Computed values

titanium(III) oxychloride, sheet by GGA-PBEsol => mean distance to the nearest neighbour 2.124 Å, height between the outermost atoms 4.909 Å, lattice constant a 3.215 Å, lattice constant b 3.974 Å, mean distance from the Ti site to its 4 nearest neighbours 2.022 Å
TaNbWC3 (space group P3m1, #156), uniaxial strain ε = -1.5% along [0001] by r²SCAN (remark: doubtful: the k-mesh, or the interpolation on it, may be too coarse) => density of states within about 0.2 eV of the Fermi level 0.377 states/eV per atom
ordered In0.5Ga0.5Se0.5Te0.5 (space group P-6m2, #187) by LDA => volume 28.9 Å³ per atom
caesium hexafluorosilicate (space group Fm-3m, #225), +2% uniaxial deformation along [111], cell otherwise fixed by GGA-PBEsol => static permittivity 6.0
rock-salt potassium chloride (space group Fm-3m, #225) by PBEsol+SOC => volume 30.5 Å³ per atom [experiment: volume = 31.08 Å³/atom (298 K, diffraction)]
Eu2SrAlP3 (space group Cmce, #64) by PBE+U => net moment 2.00 μB per atom
silver sulfide iodide (space group R3, #146) by LDA => hole mass (harmonic mean over directions) 0.847 m_e
WNbIrPt (space group Pmm2, #25) by rSCAN => density of states within about 0.2 eV of the Fermi level 0.662 states/eV per atom, mean Fermi velocity 4.563 10⁵ m/s
ordered Co2Si0.75Ge0.25 (space group Pm, #6), spin-unpolarized by GGA-PBEsol => density of states within about 0.4 eV of the Fermi level 1.089 states/eV per atom
Si2GeO6 (space group C2), -3% biaxial strain in the (001) plane, other dimensions held by rigid-ion Morse (force field) => energy relative to the unstrained cell 6.269 meV/atom, mean in-plane stress, positive in tension -2.620 GPa
CoPdNi2Ge4 (space group Pm, #6) by GGA-PBEsol => mean distance from the Co site to its 6 nearest neighbours 2.363 Å
SnZnSi2O6 (space group C2/c, #15) by GGA-PBEsol => mean electron mass 1.09 electron masses
SnSi5C3Ge3 (space group P3m1, #156), uniaxial strain ε = +0.5% along [0001] by GGA-PBE => mean transverse strain -0.081 %
LaYH6O6 (space group P-6), +2.4% biaxial strain in the (0001) plane, other dimensions held by GGA-PBE => hole mass (harmonic mean over directions) 1.070 m_e
nickel germanate (space group Fd-3m, #227), +1.6% (001) biaxial strain by GGA-PBE => calculated band gap 0.96 eV
SnGeN2 (space group Ima2) by PBE+D3 => calculated band gap 0.79 eV